Computed values

DFT-LDA run on Co3Ir [#221] (remark: doubtful: it includes the strain energy of another functional's geometry) finished: E_f = 0.05 eV/atom
DFT (PBE) run on BaSrTi2O6 [Amm2] finished: E_f = -3.14 eV/atom
DFT (PBEsol) run on Ga2AlP3 [#9] finished: E_f = -0.45 eV/atom
r2SCAN meta-GGA run on NiAs-type PtSn [P63/mmc] finished: E_f = -0.61 eV/atom; vs expt.: formation enthalpy -117.2 kJ/mol (298 K, direct calorimetry)
PET-MAD-S 1.6 (machine-learned potential) run on Cd2Zn2S3Te [#6] finished: E_f = -0.80 eV/atom
DFT (PBE) run on Cs4Te5Se [#8] finished: E_f = -0.76 eV/atom
MACE-MPA-0 (machine-learned potential) run on InSbSe3, sheet finished: E_f = -0.41 eV/atom
DFT (PBEsol) run on B20 NiSi [P213] finished: E_f = -0.49 eV/atom; vs expt.: NiSi (Pnma): formation enthalpy -86.3 kJ/mol
DFT (PBE) run on CaAl2PbSi [#156] finished: E_f = -0.15 eV/atom
TPSS run on TiSn3S4Se4 [#12] (remark: doubtful: it includes the strain energy of another functional's geometry) finished: E_f = -0.59 eV/atom
MACE-MPA-0 (machine-learned potential) run on RuCoSi2 [#123] finished: E_f = -0.51 eV/atom
DFT-LDA run on MgAl2O4 spinel finished: E_f = -3.35 eV/atom; vs expt.: formation enthalpy -2299.3 kJ/mol, or -3.4044 eV/atom (spinel, 298 K)
r2SCAN meta-GGA run on Al6As3Sb2P [#8] (remark: doubtful: it includes the strain energy of another functional's geometry) finished: E_f = -0.50 eV/atom
r2SCAN meta-GGA run on AuAg9Bi2 [#65] finished: E_f = 0.06 eV/atom
DFT (PBE) run on TaNb6N7 [P-6m2] finished: E_f = -1.17 eV/atom
r2SCAN meta-GGA run on ZrRuSi [#189] finished: E_f = -1.00 eV/atom